LaCa [P4/mmm] was studied in r²SCAN (remark: without LO-TO splitting), where its highest Γ-point phonon frequency equals 151 1/cm. In experiments on unstrained CaF2 (fluorite, Fm-3m), the highest zone-centre phonon is 323 cm⁻¹ (single crystal, 300 K, Raman spectroscopy). cubic CaF2 (under uniaxial strain of -1.5% in the [110] direction) was studied in PET-OMAD-S (machine-learned potential) (remark: without LO-TO splitting), where its highest Γ-point phonon frequency equals 324 1/cm. LiGaC [P63/mmc] was studied in GGA-PBE (remark: without LO-TO splitting), where its highest Γ-point phonon frequency equals 636 1/cm. Within GGA-PBEsol, a two-dimensional (2D) nanosheet of HfSTe (remark: without LO-TO splitting) is found to have a highest Γ-point phonon frequency of 294 1/cm.